Ag3BO3 (R-3c): calculated and measured properties

Lattice constant a. Calculations give 9.825 Å with GGA-PBE. Measurements give 9.878 Å (diffraction).

Lattice constant c. Calculations give 14.45 Å with GGA-PBE. Measurements give 13.512 Å (diffraction).

Volume. Calculations give 13.23 Å³/atom with r2SCAN+rVV10, 13.62 Å³/atom with r²SCAN, 14.38 Å³/atom with GGA-PBE, 14.12 Å³/atom with HSE and 14.57 Å³/atom with SevenNet-0 (machine-learned potential). Measurements give 13.59 Å³/atom (diffraction).